{"compound": "Ni₂Al₃ (011̄1) surface", "space_group": "P3̄m1", "system": "outer planes as cut: Al/Ni/Al/Ni at depths of 0.0/0.4/0.9/1.4 Å, axes: 4.0 × 4.0 × 4.9 Å", "method": "rev-vdW-DF2", "remark": "not checked against measurements", "work function φ [eV]": 4.51}
{"compound": "iridium (Ir)", "space_group": "Fm3̄m", "system": "(111) facet, unreconstructed surface", "method": "LDA on rescaled PBEsol geometries", "remark": "not checked against measurements", "work function φ [eV]": 5.86, "experimental value": "Ir (fcc, Fm-3m): work function 5.76 eV ((111) face, listed as experimental)"}
{"compound": "Mo₃Al (210) surface", "space_group": "Pm3̄n", "system": "outer planes as cut: Mo/Al/Mo/AlMo4 at depths of 0.0/0.6/1.1/1.7 Å", "method": "rev-vdW-DF2", "remark": "not checked against measurements", "work function φ [eV]": 4.15}
{"compound": "bare Ru(10-10)", "method": "r²SCAN+rVV10", "work function φ [eV]": 4.83}